HISS+SOC run on Pt5CdSi [P4/mmm] finished: density of states within about 0.2 eV of the Fermi level = 0.404 states/eV per atom
TASK run on Nb₄Ni₃Ir₅ [Pm, No. 6] finished: density of states within about 0.4 eV of the Fermi level = 0.934 states/eV per atom
HSE06+D3(BJ) run on HfSn₂Se₃S₃ [R3, No. 146] finished: calculated band gap = 1.14 eV
r²SCAN run on CsScH2P2O8 [P21/c], +3% uniaxial strain along [100] (remark: without LO-TO splitting) finished: highest zone-center phonon frequency = 3641 cm⁻¹
LDA run on PtCo₈ [I4/mmm, No. 139] finished: net magnetic moment = 1.50 μB per atom
r²SCAN run on Eu (europium) [P6₃/mmc, No. 194] finished: net magnetic moment = 8.05 μB per atom
HSE06 run on Ruddlesden–Popper Sr₃V₂O₇ [I4/mmm, No. 139] (remark: doubtful: the run may have ended in a false, metastable or unconverged electronic or spin state) finished: largest spin moment on one atom = 1.061 μB
r²SCAN run on Mg2SnCdSe4 [C2/m] finished: calculated smallest direct gap = 1.876 eV
r²SCAN+D3(BJ)-ATM run on ilmenite cadmium metastannate, -1.2% uniaxial strain along [1-100] finished: volume = 12.9 Å³ per atom
SevenNet-0 (machine-learned potential) run on MgCu4P2 [R-3m], +1% uniaxial strain along [11-20] finished: volume = 13.8 Å³ per atom
LDA run on NbWRuCu₅ [Pmm2, No. 25] (remark: doubtful: the average over energy may be far from the value at the Fermi level itself, and can even change the other way) finished: density of states within about 0.2 eV of the Fermi level = 1.034 states/eV per atom
r²SCAN run on Ta₂Nb₉ [C2/m, No. 12], +3% uniaxial strain along [001] finished: volume = 18.1 Å³ per atom
r²SCAN run on La₂Cu₂Cd [Immm, No. 71] (remark: doubtful: it includes the strain energy of another functional's geometry) finished: formation energy = -0.23 eV per atom
MACE-MPA-0 (machine-learned potential) run on Ni₂S₃ (nickel(III) sulfide) [R3̄, No. 148] finished: formation energy = -0.28 eV per atom
r²SCAN run on B7N3P3As [Imm2], +0.8% uniaxial strain along [001] finished: lattice constant a = 2.970 Å, lattice constant b = 2.978 Å, lattice constant c = 29.60 Å, density = 3.622 g/cm³, mean distance to the nearest neighbour = 1.795 Å, shortest distance from B to its first shell of neighbours = 1.700 Å
LDA run on MgHf2O5 [Cmcm] finished: calculated smallest direct gap = 4.778 eV
PBEsol run on Mg₃Y₂Co₂ [C2/m, No. 12], +4.5% biaxial strain in the (010) plane, other dimensions held finished: density of states within about 0.2 eV of the Fermi level = 0.822 states/eV per atom, energy relative to the unstrained cell = 26.72 meV/atom, mean in-plane stress, positive in tension = 4.277 GPa
PBEsol run on HfVCoSi2 [I-4m2] (remark: doubtful) finished: magnetocrystalline anisotropy (positive for an easy axis) = 0.043 meV/atom, magnetocrystalline anisotropy per volume (positive for an easy axis) = 0.454 MJ/m³
r²SCAN run on LiLuCl₄ [I4₁/a, No. 88], +2.4% biaxial strain in the (100) plane finished: lattice constant c = 13.26 Å, density = 4.006 g/cm³, mean distance to the nearest neighbour = 2.426 Å, shortest distance from Li to its first shell of neighbours = 2.373 Å, longest distance from Li to its first shell of neighbours = 2.392 Å, strain normal to the (100) plane = -1.933 %
HSE06 run on V₃Co [Pm3̄n, No. 223], +2% uniaxial strain along [110] finished: energy relative to the unstrained cell = 4.342 meV/atom, uniaxial stress, positive in tension = 5.812 GPa
PBEsol run on MnIr₄CuGa₂ [P4/mmm, No. 123] (remark: not the ground state) finished: formation energy = -0.24 eV per atom
rMS-RPBEl run on Sc₃RhCo₂ [I4/mmm, No. 139], I4/mmm order with 56% unlike pairs (remark: doubtful: it includes the strain energy of another functional's geometry) finished: formation energy = -0.54 eV per atom
PBEsol run on Zr₄TiC₄ [I4/m, No. 87] finished: density of states within about 0.2 eV of the Fermi level = 0.297 states/eV per atom
PET-OMAD-S (machine-learned potential) run on Y₄Au₃Zn [P4/mmm, No. 123] finished: shear modulus (Hill average) = 33.83 GPa, Young's modulus (Hill average) = 88.90 GPa, elastic constant C11 = 116.9 GPa, elastic constant C12 = 63.22 GPa, elastic constant C13 = 60.91 GPa, elastic constant C33 = 113.8 GPa
r²SCAN+D3(BJ)+SOC run on Zr6SiAs2 [P-62m] finished: calculated band gap = 0.00 eV
PBEsol run on TiNi₂Al₅ [P2/m, No. 10] finished: elastic Debye temperature = 488.0 K
BEEF-vdW run on VCuAl [P4/nmm, No. 129], -1.5% biaxial strain in the (100) plane finished: volume = 13.5 Å³ per atom
PBEsol run on Hf6ScGaN [P3m1] finished: density of states within about 0.2 eV of the Fermi level = 0.979 states/eV per atom, shear modulus (Hill average) = 50.43 GPa, Young's modulus (Hill average) = 132.2 GPa, elastic constant C11 = 180.1 GPa, elastic constant C12 = 93.03 GPa, elastic constant C13 = 73.41 GPa
PBEsol run on La2CuN3 [Immm] finished: net magnetic moment = 0.00 μB per atom
PBEsol run on gamma-magnesium hydride, +1.6% uniaxial strain along [010] finished: volume = 9.9 Å³ per atom [experiment: unstrained MgH2 (P42/mnm): volume = 10.27 Å³/atom (diffraction)]
MACE-MPA-0+D3(BJ) (machine-learned potential) run on YAl₂CNO [R3̄m, No. 166] finished: bulk modulus = 162 GPa
optPBE-vdW run on FeCoNi₂ [I4/mmm, No. 139], +2.4% biaxial strain in the (001) plane, other dimensions held finished: density of states within about 0.2 eV of the Fermi level = 0.729 states/eV per atom, mean Fermi velocity = 3.215 10⁵ m/s, spin polarisation near the Fermi level = -57.16 %, largest spin moment on one atom = 2.782 μB, energy relative to the unstrained cell = 15.83 meV/atom, mean in-plane stress, positive in tension = 9.004 GPa